Task: estimate the r²SCAN+D3(BJ)-ATM result for trigonal SrZn₂F₆ in P3̄1m.
Answer: ⟨ε_∞⟩ 2.183, directionally averaged long-wavelength refractive index 1.477 and optical birefringence (extraordinary minus ordinary) -0.023

Q: What does rev-vdW-DF2 give for AlB2-type YB₂?
A: The volume is 12 A^3/atom.
In the lab, it shows a volume of 11.98 Å³/atom (diffraction).

Task: estimate the PBEsol result for rhombohedral PtCoO₂ in R3̄m (shear strain of +1.5% between the [0001] and [112̄0] directions).
Answer: calculated band gap 0.0 eV
Experiment gives unstrained PtCoO2 (delafossite 3R, R-3m) a band gap of 0 eV (metallic, no gap).

Q: What does r2SCAN give for tetragonal LaPtSi in I4₁md?
A: The lowest optical-branch frequency at the BZ center (negative for an imaginary mode) is 68.38 cm⁻¹.